DFT results

Bi1 F6 Li1 Rb2 (Fm-3m) by r2SCAN → average volume per atom 16 Å3/atom
As (P4_2/mnm) by r2SCAN+D3(BJ) → average volume per atom 23 Å3/atom; vs measured: As (R-3m): volume = 21.33 Å³/atom (78 K, diffraction)
Al2 Ca2 Li5 (P4/mmm) by PET-OMAD-S (machine-learned potential) → average volume per atom 23 Å3/atom
Hf4TiPt3 (Cmmm) by PBEsol → average volume per atom 18 Å3/atom
Br1 Cl1 F1 H3 Pb1 (Pnma) by r2SCAN+D3(BJ) → average volume per atom 21 Å3/atom
Ir1 La3 Ni2 Pb3 (P-62m), biaxial ε∥ = -2.25%, (0001) plane by r2SCAN → average volume per atom 23 Å3/atom
Cu2WSe5 (C2/m) by r2SCAN → average volume per atom 25 Å3/atom
In2Al5As6Bi (R3m) by MACE-MPA-0 (machine-learned potential) → average volume per atom 26 Å3/atom
As1 K1 Sr1 (P4/nmm) by HSE06 → average volume per atom 38 Å3/atom
Pb3 S1 Te2 (P3m1) by PBEsol → average volume per atom 38 Å3/atom
Co2 Eu1 Sb2 (I4/mmm) by SevenNet-l3i5 (machine-learned potential) → average volume per atom 21 Å3/atom
Cu1 K1 P1 Rb1 (P2_1/m) by PET-OMat-S (machine-learned potential) → average volume per atom 28 Å3/atom
high-pressure delta-V2O5 by PET-OMAD-S (machine-learned potential) → average volume per atom 10 Å3/atom; vs measured: V2O5 (Pmmn): volume = 12.65 Å³/atom (diffraction)
Ag1 Al3 In4 (P4/mmm) by r2SCAN+SOC → average volume per atom 21 Å3/atom
SC16 GaAs (Pa-3), biaxial ε∥ = +2.4%, (001) plane by LDA → average volume per atom 21 Å3/atom; vs measured: unstrained GaAs (F-43m): volume = 22.59 Å³/atom (diffraction)
Sc2IrAgAl4 (Amm2) by MACE-MPA-0 (machine-learned potential) → average volume per atom 18 Å3/atom